DFT results

* AsCsGaH (P3m1, #156): r2SCAN+rVV10 cell volume per atom 24 Å³ per atom
* Cl3H6N2Sc (P-1, #2): r2SCAN+rVV10 cell volume per atom 13 Å³ per atom [lab value: volume 13.80 Å³/atom (diffraction)]
* FrZnGaF6 (Imma): DFT (r2SCAN) cell volume per atom 15 Å³ per atom
* AsCa2MnO6 (P21/m, #11): r2SCAN+U cell volume per atom 11 Å³ per atom
* nickel(III) sulfate (C2/c, #15): r2SCAN+U cell volume per atom 12 Å³ per atom
* F8K2PbSr (P2/m, #10): DFT (r2SCAN) cell volume per atom 16 Å³ per atom
* MgAg6Al3 (P21/m): DFT (r2SCAN) cell volume per atom 17 Å³ per atom
* MgSiSr (P4/nmm, #129): DFT (r2SCAN) cell volume per atom 26 Å³ per atom
* perovskite strontium plutonate: r2SCAN+U cell volume per atom 16 Å³ per atom
* AgS4Ta2 (P3m1, #156): r2SCAN+rVV10 cell volume per atom 19 Å³ per atom
* Rb2LaPuTe4 (P2/m): r2SCAN+rVV10 cell volume per atom 40 Å³ per atom
* Ga3HfY (Cmcm, #63): DFT (r2SCAN) cell volume per atom 20 Å³ per atom
* F7Mn6O5 (P1, #1): r2SCAN+U cell volume per atom 11 Å³ per atom
* C16H10BrFO (P-1, #2): r2SCAN+rVV10 cell volume per atom 10 Å³ per atom
* Tl3Pu2TiS6 (C2/m): DFT (r2SCAN) cell volume per atom 25 Å³ per atom
* Au7Ba2Zn12 (P-6, #174): DFT (r2SCAN) cell volume per atom 19 Å³ per atom
* Cl8CsPuSr2 (Pmmm, #47): r2SCAN+rVV10 cell volume per atom 30 Å³ per atom
* Ca3Na2PaSe6 (C2/m, #12): r2SCAN+rVV10 cell volume per atom 26 Å³ per atom
* C5H15NO6P2 (P-1, #2): r2SCAN+rVV10 cell volume per atom 8 Å³ per atom [lab value: volume 8.92 Å³/atom (293 K, diffraction)]
* C14H12N4O3 (P-1, #2): r2SCAN+rVV10 cell volume per atom 9 Å³ per atom
* C8H9NO3 (P-1, #2): r2SCAN+rVV10 cell volume per atom 9 Å³ per atom [lab value: volume 9.13 Å³/atom (150 K, diffraction)]
* Li6GeI8 (Fm-3m): r2SCAN+rVV10 cell volume per atom 28 Å³ per atom
* Sc2CHF (P3m1, #156): DFT (r2SCAN) cell volume per atom 11 Å³ per atom
* AuIrZn2 (P4/mmm, #123): DFT (r2SCAN) cell volume per atom 14 Å³ per atom